Computed values

crystal  space group  system  method  remark  result  experiment
NbVS5  P21/m, #11  2D slab, 2 layers thick  DFT (LDA)  -  density of states within about 0.2 eV of the Fermi level 0.377 states/eV per atom  -
VRu3(0001) slab  P63/mmc, #194  film 8.4 angstroms in thickness  hybrid DFT (HSE06)  -  density of states within about 0.2 eV of the Fermi level 0.658 states/eV per atom  -
VCr5  Cmmm  -  DFT (r2SCAN)  -  density of states within about 0.2 eV of the Fermi level 0.521 states/eV per atom  -
AuAg  Pmma  -  DFT (r2SCAN)  -  density of states within about 0.2 eV of the Fermi level 0.261 states/eV per atom; mean Fermi velocity 12.63 10⁵ m/s  -
CaLaPdAu(110) slab  F-43m, #216  film 5.1 angstroms in thickness  HSEsol+SOC  -  density of states within about 0.2 eV of the Fermi level 0.613 states/eV per atom  -
WMo(111) slab  Fd-3m, #227  film 10.9 angstroms in thickness  r2SCAN+SOC  -  density of states within about 0.2 eV of the Fermi level 0.439 states/eV per atom  -
PdAu2Sn2  C2/c  (001) surface, 6.6 Å film  DFT-PBEsol  doubtful  density of states within about 0.2 eV of the Fermi level 0.341 states/eV per atom  -
Zr2VC  P63/mmc, #194  -  HSE03  -  density of states within about 0.2 eV of the Fermi level 0.634 states/eV per atom; spin polarisation near the Fermi level -6.57 %; largest spin moment on one atom 2.164 μB  -
LaAgPb  P63mc  -  DFT-PBEsol  -  density of states within about 0.2 eV of the Fermi level 0.194 states/eV per atom  -
AgSn4Sb5(001) slab  I4/mmm, #139  film 15.0 angstroms in thickness  DFT (LDA)  -  density of states within about 0.2 eV of the Fermi level 0.473 states/eV per atom  -
Ta2Cr(001) slab  I4/mmm, #139  film 9.7 angstroms in thickness  OFR2  -  density of states within about 0.2 eV of the Fermi level 0.758 states/eV per atom  -
Au8Sb  I4/mmm  -  MS0  -  density of states within about 0.2 eV of the Fermi level 0.326 states/eV per atom  -
ZrInSn  Cmcm  (001) surface, 6.2 Å film  DFT-PBEsol  -  density of states within about 0.2 eV of the Fermi level 0.709 states/eV per atom  -
IrNiCuAl  -  film, in (110) orientation,, ~8 Å thick  hybrid DFT (HSE06)  -  density of states within about 0.2 eV of the Fermi level 0.357 states/eV per atom  -
MnPd4(110) slab  I4/m, #87  film 4.3 angstroms in thickness  DFT (r2SCAN)  not the ground state  density of states within about 0.2 eV of the Fermi level 1.066 states/eV per atom; spin polarisation near the Fermi level -11.49 %; largest spin moment on one atom 4.325 μB  -
Rh4Co  I4/m, #87  -  PBEsol+SOC  -  density of states within about 0.2 eV of the Fermi level 1.419 states/eV per atom; largest spin moment on one atom 1.649 μB; largest orbital moment on one atom, in size 0.082 μB  -
L12 trinickel aluminide  -  -  PBEsol+SOC  -  density of states within about 0.2 eV of the Fermi level 0.920 states/eV per atom; largest spin moment on one atom 0.237 μB; largest orbital moment on one atom, in size 0.016 μB  ordered moment = 0.075 μB (cubic Cu3Au type (L1_2), for Ni, magnetisation)
Ti2Rh(110) slab  I4/mmm, #139  film 6.4 angstroms in thickness  DFT (r2SCAN)  -  density of states within about 0.2 eV of the Fermi level 1.215 states/eV per atom  -
Ta4Rh  I4/m, #87  -  DFT (r2SCAN)  -  density of states within about 0.2 eV of the Fermi level 0.638 states/eV per atom  -
CuP4(010) slab  P21/c, #14  film 7.3 angstroms in thickness  HISS  -  density of states within about 0.2 eV of the Fermi level 0.218 states/eV per atom  -
MnPd10  C2/m  (100) surface, 13.4 Å film  r2SCAN+rVV10  -  density of states within about 0.2 eV of the Fermi level 1.062 states/eV per atom; spin polarisation near the Fermi level -34.44 %; largest spin moment on one atom 4.237 μB  -
Sc6Cu5Zn(010) slab  Cmmm, #65  film 6.8 angstroms in thickness  r2SCAN+D3(BJ)  doubtful  density of states within about 0.2 eV of the Fermi level 0.850 states/eV per atom  -
RuRhNi2(100) slab  I-4m2, #119  film 5.4 angstroms in thickness  r2SCAN+rVV10  -  density of states within about 0.2 eV of the Fermi level 1.568 states/eV per atom  -
YMn2GeSi  I4mm  (100) surface, 7.7 Å film  DFT-PBEsol  -  density of states within about 0.2 eV of the Fermi level 0.667 states/eV per atom; spin polarisation near the Fermi level -16.45 %; largest spin moment on one atom 2.723 μB  -